Computed values

Formula & Space group & Theory & Elastic constant C44 [GPa] & Poisson's ratio (Hill average) & Longitudinal speed of sound in a polycrystal [km/s] & Transverse speed of sound in a polycrystal [km/s] & Elastic Debye temperature [K] & experiment \\
\hline
tetragonal lead titanate & P4mm, #99 & DFT (PBEsol) & 56.54 & 0.258 & 4.236 & 2.418 & 343.9 & C44 = 65 GPa (single crystal, Brillouin scattering), Poisson's ratio = 0.2 (tetragonal perovskite), Debye temperature = 337 K (polycrystal, calorimetric, specific heat) \\
tetragonal TiNbC$_{2}$ & P4/mmm, #123 & PET-OMAD-S (machine-learned potential) & 125.3 & 0.242 & 8.479 & 4.944 & 745.9 & - \\